Simulation summary

witherite (barium carbonate) [Pnma, orthorhombic] / vdW-DF3-opt2 / lattice constant a: 6.309 Å / lattice constant b: 5.329 Å / lattice constant c: 8.913 Å; vs experimental value: a = 5.31 Å (oP20, on the paper's own axes)
TbVO4 [I41/amd] / r2SCAN / lattice constant a: 7.155 Å / lattice constant c: 6.295 Å; vs experimental value: a = 7.179, c = 6.324 Å (zircon)
AgAsSe2 [R-3m, rhombohedral] / HSE06 / lattice constant a: 3.874 Å / lattice constant c: 19.785 Å; vs experimental value: a = 3.915, c = 20.376 Å (diffraction)
bowieite (rhodium sesquisulfide) / PBEsol / lattice constant a: 8.416 Å / lattice constant b: 5.961 Å / lattice constant c: 6.096 Å; vs experimental value: a = 8.462, b = 5.985, c = 6.138 Å (diffraction, on the paper's own axes)